DFT results

orthorhombic Co₂Pt₂Fe (Imm2) was studied in r²SCAN, where its electronic DOS in a window of about ±0.2 eV centered on the Fermi energy equals 0.701 states/eV per atom, its spin polarization near the Fermi level equals -59.28 % and its largest single-site spin moment (m_max) equals 3.077 μB. Within r²SCAN, TiV2N (P4/nmm) is found to have a bulk modulus K of 227 GPa. monoclinic Sr₂TeSeV₄O₁₆ (C2/m) ([100] axis strained uniaxially by +1.5%) was studied in ωB97X, where its calculated band gap equals 7.24 eV. Within AM05+SOC, PtNiSi (P4/nmm) is found to have a calculated band gap of 0.00 eV. Experiment gives PtNiSi (P-62m) a band gap of 0 eV (metallic, no gap). tetragonal Hg₄ZnSeTe₄ (I-4m2) was studied in r²SCANh, where its calculated band gap equals 0.20 eV. beta-KrF₂ (P4₂/mnm) (at a pressure of 2 GPa) was studied in HSE06+D3, where its lowest Γ-point phonon frequency excluding acoustic modes (imaginary reported as negative) equals 45.48 1/cm. Within r²SCAN, cubic MgHfCo₂ (Fm-3m) is found to have a volume per atom of 14.0 Å³ per atom. Within MGGAC, monoclinic SrMnCl₄ (P2/m) is found to have a net spin moment of 0.83 μ_B/atom. trigonal Nb₅WC₃N₃ (P3m1) was studied in PET-OMAD-S (machine-learned potential), where its bulk modulus K equals 294 GPa. Within PET-OMat-S (machine-learned potential), PdPtBi2O8 (P2/m) is found to have a lowest Γ-point phonon frequency excluding acoustic modes (imaginary reported as negative) of 31.63 1/cm. Within HSE, Al2ZrO5 (Cmcm) (remark: without LO-TO splitting) is found to have a highest optical phonon frequency at Γ of 862 1/cm. Ba2TaO4 (I4/mmm) was studied in MACE-MPA-0 (machine-learned potential), where its formation energy equals -2.91 eV atom⁻¹.